ordered PtNiGe0.5Si1.5 [Pm, #6]; DFT-r2SCAN; electronic DOS in a window of about ±0.2 eV centered on the Fermi energy 0.222 states/eV per atom
MoReS4, nanosheet, in-plane ε_xx = ε_yy = -1.5%; DFT-PBE; electronic DOS in a window of about ±0.2 eV centered on the Fermi energy 0.505 states/eV per atom; energy relative to the unstrained structure 4.512 meV atom⁻¹; average in-plane stress (tensile positive) -1.699 N/m
Co [Fm-3m]; DFT-PBE; electronic DOS in a window of about ±0.2 eV centered on the Fermi energy 1.181 states/eV per atom; mean carrier speed at the Fermi energy 3.730 10⁵ m/s; spin polarization near E_F -73.59 %; G_VRH 104.0 GPa; Young's modulus E in the Hill approximation 269.1 GPa; elastic constant C11 299.8 GPa [experimental value: Young's modulus = 199.7 GPa (β (fcc), 298 K), C11 = 225 GPa (298 K); Co (ε, hcp, P63/mmc): shear modulus = 77.3 GPa]
hafnium monosilicide [Pnma, #62], in the unit cell of TiSi; DFT-PBE; electronic DOS in a window of about ±0.2 eV centered on the Fermi energy 0.192 states/eV per atom
copper(II) selenide [P4/nmm, #129], [100] axis strained by -2.25%, remaining dimensions unchanged; DFT (LDA); electronic DOS in a window of about ±0.2 eV centered on the Fermi energy 0.650 states/eV per atom; mean carrier speed at the Fermi energy 4.927 10⁵ m/s
BRuZr [P-62m, #189]; DFT-r2SCAN; electronic DOS in a window of about ±0.2 eV centered on the Fermi energy 0.239 states/eV per atom
NiAs-type MoN [P63/mmc], +1.5% biaxial strain in the (0001) plane, other dimensions held; SCAN; electronic DOS in a window of about ±0.2 eV centered on the Fermi energy 0.476 states/eV per atom; mean carrier speed at the Fermi energy 6.955 10⁵ m/s
In3Ni2 [P-3m1, #164]; AM05; electronic DOS in a window of about ±0.2 eV centered on the Fermi energy 0.367 states/eV per atom
RbCuMnN2 [P-4m2], at 3 GPa; DFT-PBE; electronic DOS in a window of about ±0.2 eV centered on the Fermi energy 0.412 states/eV per atom; spin polarization near E_F 78.47 %; maximum local spin moment 2.589 μB
AuInNiZr [P4mm, #99]; DFT-PBE; electronic DOS in a window of about ±0.2 eV centered on the Fermi energy 0.436 states/eV per atom; mean carrier speed at the Fermi energy 5.430 10⁵ m/s
HfCoSi4 [Amm2]; PW91; electronic DOS in a window of about ±0.2 eV centered on the Fermi energy 0.512 states/eV per atom
F2LiMg [P4/mmm, #123], under 10 GPa pressure; r2SCAN+D3(BJ); electronic DOS in a window of about ±0.2 eV centered on the Fermi energy 0.232 states/eV per atom; mean carrier speed at the Fermi energy 4.094 10⁵ m/s
ordered Zr0.75Hf0.25 [Pm-3m, #221]; DFT-PBEsol; electronic DOS in a window of about ±0.2 eV centered on the Fermi energy 1.401 states/eV per atom; mean carrier speed at the Fermi energy 4.622 10⁵ m/s
GeSi3Sn2 [Imm2, #44]; PW91+SOC; electronic DOS in a window of about ±0.2 eV centered on the Fermi energy 0.068 states/eV per atom
AlFeLa2O6 [P4/mmm, #123]; DFT-PBEsol; electronic DOS in a window of about ±0.2 eV centered on the Fermi energy 0.259 states/eV per atom; spin polarization near E_F -58.07 %
Co2IrNi [P3m1, #156], under uniaxial strain of +1% in the [1-100] direction; DFT-PBE; electronic DOS in a window of about ±0.2 eV centered on the Fermi energy 1.316 states/eV per atom; spin polarization near E_F -24.56 %; maximum local spin moment 1.745 μB; energy relative to the unstrained structure 1.151 meV atom⁻¹; applied uniaxial stress (σ > 0 for tension) 3.056 GPa
WFeZn2 [P4/mmm]; DFT-r2SCAN; electronic DOS in a window of about ±0.2 eV centered on the Fermi energy 0.407 states/eV per atom; mean carrier speed at the Fermi energy 5.271 10⁵ m/s; spin polarization near E_F -21.41 %; maximum local spin moment 2.843 μB
BFeNb [P-62m, #189]; DFT-r2SCAN; electronic DOS in a window of about ±0.2 eV centered on the Fermi energy 0.433 states/eV per atom
PtNiGeSi [Pm]; DFT-PBE; electronic DOS in a window of about ±0.2 eV centered on the Fermi energy 0.269 states/eV per atom
Mo4Ru [I4/mmm, #139], under 3 GPa pressure; DFT-PBEsol; electronic DOS in a window of about ±0.2 eV centered on the Fermi energy 0.852 states/eV per atom
CdMg2S5Sn2 [I4/mmm, #139]; DFT-r2SCAN; electronic DOS in a window of about ±0.2 eV centered on the Fermi energy 0.113 states/eV per atom
AgIn [P4/mmm, #123], under biaxial strain of +3.6% in the (001) plane; DFT-PBE; electronic DOS in a window of about ±0.2 eV centered on the Fermi energy 0.374 states/eV per atom; avg. in-plane stress (+ = tension) 1.915 GPa
LaCuAl3 [I4mm], on the lattice of LaAuAl3; DFT-PBE; electronic DOS in a window of about ±0.2 eV centered on the Fermi energy 0.306 states/eV per atom
AlVC2 [P3m1]; DFT-PBEsol; electronic DOS in a window of about ±0.2 eV centered on the Fermi energy 0.273 states/eV per atom
MnCoB2 [Pmn21], +1.2% uniaxial strain along [001]; DFT-PBE; electronic DOS in a window of about ±0.2 eV centered on the Fermi energy 0.508 states/eV per atom; spin polarization near E_F -46.90 %; maximum local spin moment 1.801 μB; energy relative to the unstrained structure 1.261 meV atom⁻¹; applied uniaxial stress (σ > 0 for tension) 4.330 GPa
Ge2MgSe5Sn [P3m1, #156]; DFT (LDA) (remark: doubtful); electronic DOS in a window of about ±0.2 eV centered on the Fermi energy 0.237 states/eV per atom
FeMnNi6 [Fm-3m, #225]; DFT (LDA); electronic DOS in a window of about ±0.2 eV centered on the Fermi energy 0.888 states/eV per atom; spin polarization near E_F -20.96 %; maximum local spin moment 2.914 μB
In3La [Pm-3m, #221]; PW91; electronic DOS in a window of about ±0.2 eV centered on the Fermi energy 0.516 states/eV per atom; G_VRH 24.82 GPa; Young's modulus E in the Hill approximation 63.34 GPa; elastic constant C11 77.44 GPa; elastic constant C12 32.02 GPa; elastic constant C44 26.33 GPa
NbSi4Ti2Zr [Pmmm, #47]; DFT-r2SCAN; electronic DOS in a window of about ±0.2 eV centered on the Fermi energy 0.497 states/eV per atom
A15 PtTi3, under uniaxial strain of +1.5% in the [111] direction; DFT-r2SCAN; electronic DOS in a window of about ±0.2 eV centered on the Fermi energy 1.164 states/eV per atom
dimanganese antimonide [P4/nmm, #129], antiferromagnetic order between adjacent (110) planes; WC; electronic DOS in a window of about ±0.2 eV centered on the Fermi energy 0.774 states/eV per atom; spin polarization near E_F 19.09 %; maximum local spin moment 3.097 μB [experimental value: Mn2Sb (Cu2Sb type, P4/nmm): ordered moment = 2.13 μB (for Mn, site M(I))]
SnSi6C3 [Cm], at 9 GPa; DFT-PBEsol; electronic DOS in a window of about ±0.2 eV centered on the Fermi energy 0.205 states/eV per atom